Computed values

HSE06@PBE predicts that the (11-20) surface of CdZnSSe (R3m) (6.1 Å film) has a calculated direct gap Eg,dir of 2.653 eV. As measured, Cd0.5Zn0.5S0.5Se0.5 (wurtzite, P63mc) has a band gap of 2.45 eV (film, 300 K, optical transmission).
PBE predicts that the (100) surface of rutile titania (P42/mnm) (4.6 Å thin film) has a calculated direct gap Eg,dir of 3.336 eV. In experiments on bulk TiO2 (rutile, P42/mnm), the smallest direct gap is 3.2 eV.